Computed values

Task: estimate the r²SCAN result for TbCr6Ge6 (Amm2) (remark: 4f moments left out).
Answer: largest atomic magnetic moment 2.85 Bohr magnetons, saturation magnetisation μ_0M_s 0.00 T, spin polarization ratio at the Fermi energy (absolute value) 0.00 % and energy of the lowest non-ferromagnetic order relative to the ferromagnetic state -240 meV per magnetic atom

Task: estimate the r²SCAN result for LaMn2Ni3 (P6/mmm).
Answer: largest atomic magnetic moment 3.56 Bohr magnetons, saturation magnetisation μ_0M_s 1.05 T, spin polarization ratio at the Fermi energy (absolute value) 34 % and energy of the lowest non-ferromagnetic order relative to the ferromagnetic state 33 meV per magnetic atom

Q: What does r²SCAN+U give for Mn2O(BO3) (P21/c)?
A: The largest atomic magnetic moment is 4.16 Bohr magnetons, the saturation magnetisation μ_0M_s is 0.00 T and the energy of the lowest non-ferromagnetic order relative to the ferromagnetic state is -13 meV per magnetic atom.

As measured, Ni0.8Mn0.2 (alloy) has an ordered moment of 0.98 μB (for Mn, 96 K, in 20 kOe field, neutron diffuse scattering) and a saturation moment per atom of 0.43 μB (96 K, at elevated temperature, not extrapolated to 0 K, magnetization).
Q: What does r²SCAN give for MnNi4 (I4/m)?
A: The largest atomic magnetic moment is 3.56 Bohr magnetons, the saturation magnetisation μ_0M_s is 1.36 T, the spin polarization ratio at the Fermi energy (absolute value) is 58 % and the energy of the lowest non-ferromagnetic order relative to the ferromagnetic state is 57 meV per magnetic atom.

Q: What does r²SCAN give for CeIr2Ge2 (P4/nmm) (remark: the magnetic order is undecided)?
A: The largest atomic magnetic moment is 0.80 Bohr magnetons, the saturation magnetisation μ_0M_s is 0.10 T, the spin polarization ratio at the Fermi energy (absolute value) is 35 % and the energy of the lowest non-ferromagnetic order relative to the ferromagnetic state is 1 meV per magnetic atom.

Q: What does r²SCAN give for YCo3Ni2 (P6/mmm)?
A: The largest atomic magnetic moment is 1.87 Bohr magnetons, the saturation magnetisation μ_0M_s is 0.83 T, the spin polarization ratio at the Fermi energy (absolute value) is 65 % and the energy of the lowest non-ferromagnetic order relative to the ferromagnetic state is 44 meV per magnetic atom.

Task: estimate the HSE06 result for MnV2O5 (Cmcm).
Answer: largest atomic magnetic moment 4.14 Bohr magnetons, saturation magnetisation μ_0M_s 0.00 T and energy of the lowest non-ferromagnetic order relative to the ferromagnetic state -12 meV per magnetic atom

Task: estimate the r²SCAN result for TiMnFe4 (F-43m).
Answer: largest atomic magnetic moment 3.64 Bohr magnetons, saturation magnetisation μ_0M_s 1.71 T, spin polarization ratio at the Fermi energy (absolute value) 70 % and energy of the lowest non-ferromagnetic order relative to the ferromagnetic state 136 meV per magnetic atom

Task: estimate the r²SCAN+U result for Zn2Fe3GaO8 (R-3m).
Answer: largest atomic magnetic moment 4.02 Bohr magnetons, saturation magnetisation μ_0M_s 0.00 T and energy of the lowest non-ferromagnetic order relative to the ferromagnetic state -10 meV per magnetic atom

Task: estimate the r²SCAN result for Cs6Ni5F16 (Cmce).
Answer: largest atomic magnetic moment 1.70 Bohr magnetons, saturation magnetisation μ_0M_s 0.00 T and energy of the lowest non-ferromagnetic order relative to the ferromagnetic state -13 meV per magnetic atom

Experiment gives Cu2FeGeS4 (I-42m) an ordered moment of 3.5 μB (for Fe, give or take 0.3, at 4.2 K, by neutron diffraction, on a powder).
Task: estimate the r²SCAN result for Cu2FeGeS4 (Pmn21).
Answer: largest atomic magnetic moment 3.21 Bohr magnetons, saturation magnetisation μ_0M_s 0.00 T and energy of the lowest non-ferromagnetic order relative to the ferromagnetic state -8 meV per magnetic atom

Task: estimate the r²SCAN result for MgMnTiO4 (Imma).
Answer: largest atomic magnetic moment 4.02 Bohr magnetons, saturation magnetisation μ_0M_s 0.00 T and energy of the lowest non-ferromagnetic order relative to the ferromagnetic state -52 meV per magnetic atom

Task: estimate the r²SCANh result for AlTi2O5 (Cmcm).
Answer: largest atomic magnetic moment 0.31 Bohr magnetons, saturation magnetisation μ_0M_s 0.00 T and energy of the lowest non-ferromagnetic order relative to the ferromagnetic state -2 meV per magnetic atom

Q: What does r²SCAN+rVV10 give for Y4TeS2 (R-3m) (remark: the magnetic order is undecided)?
A: The largest atomic magnetic moment is 0.04 Bohr magnetons, the saturation magnetisation μ_0M_s is 0.01 T, the spin polarization ratio at the Fermi energy (absolute value) is 50 % and the energy of the lowest non-ferromagnetic order relative to the ferromagnetic state is 3 meV per magnetic atom.

Q: What does r²SCAN+rVV10 give for Zn2Cr5(PO4)6 (P-1)?
A: The largest atomic magnetic moment is 3.08 Bohr magnetons, the saturation magnetisation μ_0M_s is 0.00 T and the energy of the lowest non-ferromagnetic order relative to the ferromagnetic state is -12 meV per magnetic atom.

Q: What does r²SCAN give for PrNdCo4 (Pmmm) (remark: 4f moments left out)?
A: The largest atomic magnetic moment is 1.71 Bohr magnetons, the saturation magnetisation μ_0M_s is 0.00 T, the spin polarization ratio at the Fermi energy (absolute value) is 0.00 % and the energy of the lowest non-ferromagnetic order relative to the ferromagnetic state is -54 meV per magnetic atom.

Q: What does r²SCAN give for CuNpS2 (P21/c)?
A: The largest atomic magnetic moment is 3.67 Bohr magnetons, the saturation magnetisation μ_0M_s is 0.59 T and the energy of the lowest non-ferromagnetic order relative to the ferromagnetic state is 1 meV per magnetic atom.

Q: What does r²SCAN give for Y5MgIn3 (P63/mcm) (remark: the magnetic order is undecided)?
A: The largest atomic magnetic moment is 0.17 Bohr magnetons, the saturation magnetisation μ_0M_s is 0.05 T, the spin polarization ratio at the Fermi energy (absolute value) is 28 % and the energy of the lowest non-ferromagnetic order relative to the ferromagnetic state is 1 meV per magnetic atom.

Q: What does r²SCAN give for Ti3Co5B2 (P4/mbm)?
A: The largest atomic magnetic moment is 0.97 Bohr magnetons, the saturation magnetisation μ_0M_s is 0.00 T, the spin polarization ratio at the Fermi energy (absolute value) is 0.00 % and the energy of the lowest non-ferromagnetic order relative to the ferromagnetic state is -8 meV per magnetic atom.

Measurements on Fe3Si (D03, Fm-3m) find an ordered moment of 2.3 μB (for Fe, B site, approximate, neutron diffraction). Measurements on Fe3Si (Fm-3m) find a saturation magnetisation of 1.24 T.
Task: estimate the r²SCAN result for Fe3Si (P4/mmm).
Answer: largest atomic magnetic moment 2.87 Bohr magnetons, saturation magnetisation μ_0M_s 1.81 T, spin polarization ratio at the Fermi energy (absolute value) 19 % and energy of the lowest non-ferromagnetic order relative to the ferromagnetic state 17 meV per magnetic atom

Task: estimate the r²SCAN result for Ti2AgC (P63/mmc) (remark: the magnetic order is undecided).
Answer: largest atomic magnetic moment 0.11 Bohr magnetons, saturation magnetisation μ_0M_s 0.11 T and spin polarization ratio at the Fermi energy (absolute value) 32 %

When CrPt (CuAu (L1_0) type, P4/mmm) is measured, the ordered moment is 2.24 μB (for Cr, 298 K, neutron diffraction).
Q: What does r²SCAN give for L10 CrPt (P4/mmm)?
A: The largest atomic magnetic moment is 3.06 Bohr magnetons, the saturation magnetisation μ_0M_s is 0.00 T, the spin polarization ratio at the Fermi energy (absolute value) is 0.00 % and the energy of the lowest non-ferromagnetic order relative to the ferromagnetic state is -429 meV per magnetic atom.

Q: What does r²SCAN give for MnFeSi2 (P21)?
A: The largest atomic magnetic moment is 1.99 Bohr magnetons, the saturation magnetisation μ_0M_s is 0.81 T and the energy of the lowest non-ferromagnetic order relative to the ferromagnetic state is 21 meV per magnetic atom.

Task: estimate the r²SCAN result for HfAu2 (I4/mmm) (remark: the magnetic order is undecided).
Answer: largest atomic magnetic moment 0.09 Bohr magnetons, saturation magnetisation μ_0M_s 0.04 T, spin polarization ratio at the Fermi energy (absolute value) 27 % and energy of the lowest non-ferromagnetic order relative to the ferromagnetic state 4 meV per magnetic atom